Computed values

| Formula | Space group | System | Functional | Remark | Result | expt. |
|---|---|---|---|---|---|---|
| Ti6AlN7 | C2/m | - | GFN1-xTB (tight binding) | - | shear modulus (VRH average) 117.4 GPa; VRH Young's modulus 299.5 GPa; Poisson's ratio νH in the Hill approximation 0.276; speed of sound (longitudinal, polycrystalline) 8.175 km/s; polycrystalline transverse sound velocity 4.548 km/s; θD from the mean sound velocity 735.5 K | - |
| C40 WSi2 | - | - | SevenNet-l3i5 (machine-learned potential) | without LO-TO splitting | top zone-centre optical mode 366 cm-1 | WSi2 (I4/mmm): highest zone-centre phonon 450 cm⁻¹ (film, Raman scattering) |
| Zr3Si5C8 | P3m1 | uniaxial ε_[0001] = +2%, ε⊥ = 0 | PBE | - | hole effective mass (harmonic mean over directions) 0.379 m0; E_strained − E_unstrained 5.633 meV per atom; σ (uniaxial, tension positive) 7.123 GPa | - |
| BaSrZrSnO6 | F-43m | - | HSE06@PBE | - | theoretical energy gap 6.1 eV | - |